{"compound": "WNiP8", "space_group": "P-31c", "method": "GGA-PBE", "volume [Å³/atom]": 14.8}
{"compound": "rhombohedral barium lead hydride (BaPbH6)", "space_group": "R-3m", "system": "at 12 GPa", "method": "WC", "volume [Å³/atom]": 10.5}
{"compound": "cubic double perovskite strontium nickel tungstate", "system": "(111) plane strained biaxially by -0.8%", "method": "MACE-MPA-0 (machine-learned potential)", "volume [Å³/atom]": 12.7, "expt.": "unstrained Sr2NiWO6 (I4/m): volume 12.22 Å³/atom (diffraction)"}
{"compound": "trigonal GaGe2SbTe5", "space_group": "P3m1", "method": "r²SCAN+rVV10", "volume [Å³/atom]": 28.2}
{"compound": "trigonal titanium niobium aluminum carbide (Ti3Nb3Al2C4)", "space_group": "P-3m1", "method": "rev-vdW-DF2", "volume [Å³/atom]": 13.1}
{"compound": "tetragonal gadolinium copper antimonide (GdCuSb2)", "space_group": "P4/nmm", "method": "CHGNet 0.3.0 (machine-learned potential)", "volume [Å³/atom]": 23.3}
{"compound": "anhydrite (anhydrous calcium sulfate)", "space_group": "Cmcm", "system": "(001) plane strained biaxially by -0.8%", "method": "PET-OMat-S (machine-learned potential)", "volume [Å³/atom]": 13.0, "expt.": "unstrained CaSO4 (Cmcm): volume 12.72 Å³/atom (diffraction)"}
{"compound": "cubic CaVO3", "space_group": "Pm-3m", "system": "at 3 GPa", "method": "GGA-PBE", "volume [Å³/atom]": 10.8}
{"compound": "tetragonal titanium nickel aluminum antimonide (Ti10NiAl4Sb)", "space_group": "I422", "method": "GGA-PBE", "volume [Å³/atom]": 16.8}
{"compound": "tetragonal intermetallic PtPdGa2", "space_group": "P4/mmm", "method": "GGA-PBEsol", "volume [Å³/atom]": 14.6}
{"compound": "BaSrO2", "space_group": "R-3m", "system": "-1.5% biaxial strain in the (0001) plane", "method": "GGA-PBE", "volume [Å³/atom]": 19.4}
{"compound": "rhombohedral lithium niobium sulfide (LiNbS3)", "space_group": "R3c", "method": "r²SCAN", "volume [Å³/atom]": 19.5}